Hg2Ta2O7 (Fd-3m) by DFT (r2SCAN) => high-frequency dielectric constant 6.14
sodium indate (#227) by DFT (r2SCAN) => formation energy -1.88 eV atom⁻¹
ytterbium dibromide (#60) by the Hubbard-I limit (on PBEsol, with multiplets scaled to measurement) => f-ion valence in the Hubbard-I approximation 2
Mg₂Ti₂CO₃ (#166) by DFT (PBEsol) => magnetic moment per atom 0.00 μ_B/atom